Calculated properties

We ran HSE06 hybrid DFT on CdO (Fm-3m) and found that its Debye temperature is 362 K. As measured, it has a Debye temperature of 255 K (NaCl type, 298 K, diffraction, X-ray Debye-Waller factors).
We ran GGA-PBEsol on B2 AlRu (Pm-3m, No. 221) and found that its bulk modulus is 221 GPa. In experiments on it, the bulk modulus is 208 GPa (polycrystal, experimental column of Table 8).
We ran HSEsol on Magnéli phase V5O9 (P-1) and found that its net magnetic moment is 0.50 μB per atom.
We ran revPBE+D3 on Nd3Ni13B2 (P6/mmm) (remark: 4f moments left out) and found that its spin moment of Ni is 0.29 μB.
When delafossite CuLaO2 is calculated with HSEsol, the highest phonon at Γ with LO-TO splitting is 720 cm⁻¹.
When Te-I is calculated with PBE0, the volume is 37.4 Å³ per atom. When Te (P3121) is measured, the volume is 33.77 Å³/atom (diffraction).
We ran r2SCAN meta-GGA on Ba3ThSe7 (barium thorium selenide) (Imm2, No. 44) and found that its cohesive energy is 4.62 eV per atom.
We ran PBEsol, at 300 K with vibrations, on the crystal relaxed again in that on diamond cubic Si and found that its volume is 20.2 Å³ per atom. When Si (Fd-3m) is measured, the volume is 20.02 Å³/atom (diffraction).
We ran GGA-PBEsol on F4OW (P-1, No. 2) (remark: it relaxed far from the starting structure) and found that its formation energy is -2.59 eV per atom. Experimentally, F4OW (C2/m) has a formation enthalpy of -1500 kJ/mol (alkaline hydrolysis calorimetry).
We ran MS2 on NdIr2 intermetallic (Fd-3m, No. 227) and found that its lattice constant a is 7.578 Å. Experimentally, NdIr2 (Fd-3m) has a = 7.605 Å (C15 Cu2Mg type).
We ran SCAN on MoO7SeZn2 (P2_1, No. 4) and found that its lattice constant a is 5.138 Å, its lattice constant b is 8.274 Å, its lattice constant c is 7.211 Å and its cell angle β is 98.71 degrees.
We ran r²SCAN0 on wulfenite (MoO4Pb) (I4_1/a, No. 88) (r2SCAN-optimized structure) and found that its theoretical least direct gap is 4.83 eV.
When siderite (CFeO3) is calculated with AM05, the lattice constant a is 4.679 Å and the lattice constant c is 14.992 Å. When CFeO3 (R-3c) is measured, a = 4.693, c = 15.386 Å (siderite).
When VAu2 (Cmcm) is calculated with rVV10 (remark: in its own antiferromagnetic order), the net magnetic moment is 0.00 μB per atom.
We ran GGA-PBEsol on zinc blende HgSe (F-43m, No. 216) and found that its isotropic shear modulus is 14.4 GPa, its isotropic Young's modulus is 39.6 GPa, its isotropic Poisson's ratio is 0.372, its elastic constant C11 is 61.4 GPa, its elastic constant C12 is 46.5 GPa and its elastic constant C13 is 46.5 GPa. Experimentally, it has a shear modulus of 14.8 GPa (isotropic average of measured elastic constants), a Poisson's ratio of 0.361 (isotropic average of measured elastic constants), a C11 of 61 GPa (300 K) and a C12 of 51 GPa (single crystal).
We ran BLYP on YB6 (yttrium boride) (Pm-3m, No. 221) and found that its volume is 10.0 Å³ per atom.
When MnPd (Pm-3m) is calculated with AM05, the volume is 13.8 Å³ per atom. In experiments on it, the volume is 15.63 Å³/atom (diffraction).
When orthopyroxene GeMnO3 is calculated with GGA-PBEsol, the longitudinal speed of sound is 5.50 km/s, the transverse speed of sound is 2.79 km/s and the Debye temperature is 405 K. When it is measured, the Debye temperature is 230 K (orthopyroxene (enstatite type), calorimetric, from heat capacity between 15.6 and 29 K). When GeMnO3 (ilmenite structure, R-3) is measured, the longitudinal speed of sound is 6.96 km/s (polycrystal) and the transverse speed of sound is 3.61 km/s (polycrystal).
We ran HSE06 hybrid DFT on BrCsI2Pb (Pnma, No. 62) and found that its formation energy is -1.23 eV per atom.
When 3R-Cl2Zr (R3m, No. 160) is calculated with HSE06 hybrid DFT, the volume is 24.7 Å³ per atom. When it is measured, the volume is 21.33 Å³/atom (diffraction).
When zinc-blende GaSb (F-43m) is calculated with HSE06 hybrid DFT, the volume is 28.9 Å³ per atom.
We ran revPBE+D3 on Ba2YCu3O7 (barium yttrium copper oxide) (Pmmm, No. 47) and found that its spin moment of Cu is 0.00 μB.
We ran r2SCAN meta-GGA on triclinic MoO4Zn (lattice parameters and atomic positions from r2SCAN+rVV10) and found that its electronic permittivity is 3.59.
When face-centered cubic Ir is calculated with MS2, the lattice constant a is 3.820 Å. In the lab, Ir (Fm-3m) shows a = 3.839 Å (fcc, synthetic).
When LaAgSb2 (lanthanum silver antimonide) (P4/nmm, No. 129) is calculated with r2SCAN meta-GGA, the lattice constant a is 4.404 Å and the lattice constant c is 11.087 Å. Experimentally, it has a = 4.39, c = 10.84 Å (tetragonal high-temperature phase).
We ran r²SCANh on CaFeO6Si2 (C2/c, No. 15) and found that its elastic constant C33 is 269 GPa, its elastic constant C44 is 68.1 GPa and its elastic constant C66 is 33.2 GPa.
We ran BLYP on blue bronze K3Mo10O30 and found that its longitudinal speed of sound is 4.21 km/s, its transverse speed of sound is 2.43 km/s and its Debye temperature is 267 K. Experimentally, K0.30MoO3 (alloy, C2/m) has a Debye temperature of 320 K (calorimetric, low-temperature specific heat).
We ran MS2 on rhombohedral Sb2Te3 (R-3m) and found that its longitudinal speed of sound is 1.97 km/s, its transverse speed of sound is 1.31 km/s and its Debye temperature is 109 K. In experiments on it, the longitudinal speed of sound is 2900 m/s (bulk reference value), the transverse speed of sound is 1.75 km/s (polycrystal, 300 K, resonant ultrasound) and the Debye temperature is 160 K (trigonal, 80 K).
When SmCrO3 (samarium chromium oxide) (Pnma, No. 62) is calculated with rev-vdW-DF2, the longitudinal speed of sound is 6.53 km/s, the transverse speed of sound is 3.53 km/s and the Debye temperature is 521 K.
We ran optB86b-vdW on orthorhombic OsB2 (Pmmn) and found that its bulk modulus is 315 GPa. As measured, it has a bulk modulus of 365 GPa.
When ceria (CeO2) (Fm-3m, No. 225) is calculated with vdW-DF3-opt2, the TO phonon at Γ is 276 cm⁻¹. In the lab, it shows a zone-centre TO phonon of 283 cm⁻¹ (fluorite, ceramic, F1u mode, IR reflectivity fit).
When Rh2S3 (rhodium sulfide) (Pbcn, No. 60) is calculated with B3LYP, the formation energy is -0.64 eV per atom. Measurements on it find a formation enthalpy of -262.8 kJ/mol (298 K).